Hf2Zr2Ti3N7 [R3m], +0.75% biaxial strain in the (0001) plane
functional: PET-OMAD-S (machine-learned potential)
volume: 11 Å³ per atom

rock-salt RbI [Fm-3m]
functional: PET-OMAD-S (machine-learned potential)
volume: 49 Å³ per atom
experimental value: volume 49.21 Å³/atom (diffraction)

CSi4 [Imma]
functional: GFN1-xTB (tight binding)
volume: 17 Å³ per atom

WMo2C3 [P-6m2], -1% uniaxial strain along [1-100]
functional: PET-MAD-S 1.6 (machine-learned potential)
volume: 10 Å³ per atom

TiRu3O8 [Immm], (001) biaxial strain, ε = +1.6%
functional: PET-OMat-S (machine-learned potential)
volume: 11 Å³ per atom

BaCaFeH6 [F-43m]
functional: PBEsol
volume: 11 Å³ per atom

zinc silicon nitride (ZnSiN2) [R3m], (10-10) biaxial strain, ε = +3%
functional: PBEsol
volume: 11 Å³ per atom

W3GeSi5 [Fmm2], under 8 GPa pressure
functional: PET-MAD-S 1.6 (machine-learned potential)
volume: 13 Å³ per atom

cubic lanthanum aluminate [Pm-3m]
functional: WC
volume: 11 Å³ per atom
experimental value: volume 11.08 Å³/atom (diffraction)

Pt5TlSi [P4/mmm], (001) biaxial strain, ε = +0.75%
functional: SevenNet-0 (machine-learned potential)
volume: 17 Å³ per atom

LaAsTe [Pnma], (001) biaxial strain, ε = +3.6%
functional: PET-OMat-S (machine-learned potential)
volume: 30 Å³ per atom
experimental value: unstrained LaAsTe (Pnma): volume 28.05 Å³/atom (153 K, diffraction)

Co2AgAl [P-6m2]
functional: PBE
volume: 13 Å³ per atom

Hg2SeTe [R3m]
functional: MACE-MPA-0 (machine-learned potential)
volume: 34 Å³ per atom

PdNi3Si2 [P-3m1]
functional: PET-OMat-S (machine-learned potential)
volume: 12 Å³ per atom

Li2O [Fm-3m], +0.8% biaxial strain in the (111) plane
functional: MACE-MPA-0+D3(BJ) (machine-learned potential)
volume: 8 Å³ per atom
experimental value: unstrained Li2O (Fm-3m): volume 8.23 Å³/atom (diffraction)

YBaCuFeO5 [P4mm]
functional: PBEsol
volume: 12 Å³ per atom

PdCuCoSn [F-43m], under 5 GPa pressure
functional: PBE
volume: 14 Å³ per atom

MnFe2Pd4Co5 [Pmm2]
functional: SevenNet-l3i5 (machine-learned potential)
volume: 13 Å³ per atom

HfTi3O8 [Pmmm], ε_[010] = +0.8%, uniaxial
functional: GFN1-xTB (tight binding)
volume: 10 Å³ per atom

HfNb3 [P2/m]
functional: PBE
volume: 19 Å³ per atom

LaZn [Pm-3m]
functional: MACE-MPA-0 (machine-learned potential)
volume: 27 Å³ per atom
experimental value: volume 26.37 Å³/atom (diffraction)

Zn5Ge [R32]
functional: PET-OMat-S (machine-learned potential)
remark: doubtful: it relaxed to a cell whose proportions differ from the given one's by over 8%
volume: 17 Å³ per atom

TaPtS4 [P2/m]
functional: PBE+D3(BJ)
volume: 19 Å³ per atom

Sn3Si [P-4m2]
functional: GFN1-xTB (tight binding)
volume: 31 Å³ per atom